DFT results

According to r²SCAN, copper [#225] has an average volume per atom of 11.4 Å^3/atom. Measurements on it find a volume of 11.58 Å³/atom (diffraction).